Computed values

Calculations on AlAu₂GaY (space group #129) with DFT-r2SCAN yield a volume of 19.5 Å³/atom.
With PET-OMAD-S (machine-learned potential), we obtain for CSi₅ (space group #164) a volume of 17.6 Å³/atom.
With DFT-r2SCAN, we obtain for KInI3 (space group R-3) a volume of 44.8 Å³/atom.
With DFT-r2SCAN, we obtain for FeIn₂S₄ (iron thioindate) (space group #82) (-1.5% biaxial strain in the (110) plane) a volume of 23.9 Å³/atom.
Calculations on CdHg4S2Se3 (space group Imm2) with DFT-r2SCAN yield a volume of 28.0 Å³/atom.
Calculations on Co₆NiSi₂Ta₂ (space group #156) with DFT-PBEsol yield a volume of 11.9 Å³/atom.
With DFT-PBEsol, we obtain for ordered MgHfPt₂Sb₀.₅As₁.₅ (space group #5) a volume of 19.4 Å³/atom.
With GFN1-xTB (tight binding), we obtain for AlIn₅P₅Sb (space group #156) a volume of 26.5 Å³/atom.
Calculations on Au₂Pb₃ (space group #194) (+1% biaxial strain in the (0001) plane) with vdW-DF yield a volume of 30.1 Å³/atom.
Calculations on Ba₂SrTe₃ (space group #164) with DFT-PBEsol yield a volume of 39.9 Å³/atom.
With DFT-r2SCAN, we obtain for Pb2CdS2Se (space group Imm2) a volume of 25.5 Å³/atom.
With PET-OMat-S (machine-learned potential), we obtain for M-niobia a volume of 14.9 Å³/atom. In experiments on it, the volume is 14.29 Å³/atom (diffraction).
With DFT-PBEsol, we obtain for Fe₄MnNiPd₂ (space group #123) (+2.4% uniaxial strain along [100]) a volume of 12.5 Å³/atom.
Calculations on IrMo₄Ti₅ (space group #123) with PET-OMAD-S (machine-learned potential) yield a volume of 15.1 Å³/atom.
Calculations on Al₃As₃B₄Sb₄ (space group #44) with PET-OMat-S (machine-learned potential) yield a volume of 20.7 Å³/atom.
Calculations on CrNb₈ (space group #139) with DFT-r2SCAN yield a volume of 17.3 Å³/atom.
Calculations on Ta2O5 (space group C2/m) (+1.2% uniaxial strain along [100]) with SevenNet-l3i5 (machine-learned potential) yield a volume of 18.8 Å³/atom. Experiment gives unstrained Ta2O5 (Pmmm) a volume of 12.73 Å³/atom (diffraction).
Calculations on TlNO2 (space group P3121) (-1.2% biaxial strain in the (0001) plane) with DFT-r2SCAN yield a volume of 16.1 Å³/atom.
With MACE-MPA-0 (machine-learned potential), we obtain for CuMnRbTe₂ (space group #119) a volume of 29.8 Å³/atom.
With MACE-MPA-0 (machine-learned potential), we obtain for Se₅Sn₇Te₂ (space group #166) a volume of 29.0 Å³/atom.
Calculations on Mg₂TiO₄ (dimagnesium titanate) (space group #74) (at 12 GPa) with DFT-r2SCAN yield a volume of 10.0 Å³/atom.
Calculations on double perovskite Ba₂CuO₆Os with DFT-PBEsol yield a volume of 13.2 Å³/atom.
Calculations on FeHO₃Sr₂ (space group #71) with SevenNet-l3i5 (machine-learned potential) yield a volume of 13.5 Å³/atom.
With SOGGA, we obtain for Au₂Ti (space group #139) (-1.5% biaxial strain in the (110) plane) a volume of 15.9 Å³/atom. In the lab, unstrained Au2Ti (I4/mmm) shows a volume of 16.74 Å³/atom (diffraction).